PBE gives GdNiRuSi2 [No. 119] (under uniaxial strain of +0.75% in the [001] direction) an average strain perpendicular to the loading direction of -0.204 %. HSE06@PBE predicts that ordered Ga0.75Al0.25N [No. 8] has a calculated E_gap of 3.9 eV. In experiments on Ga0.75Al0.25N (alloy, P63mc), the band gap is 3.95 eV (film, 106 nm, 300 K, spectroscopic ellipsometry).